TmAuGe (P63mc): theory against experiment

Lattice constant c
- calculated, DFT-PBEsol: 7.18 Å
- lab: 7.159 Å (single crystal, 295 K, single-crystal X-ray diffraction)
- lab: 7.166 Å (X-ray diffraction)

Lattice constant a
- calculated, DFT-PBEsol: 4.414 Å
- lab: 4.391 Å (X-ray diffraction)
- lab: 4.388 Å (single crystal, 295 K, single-crystal X-ray diffraction)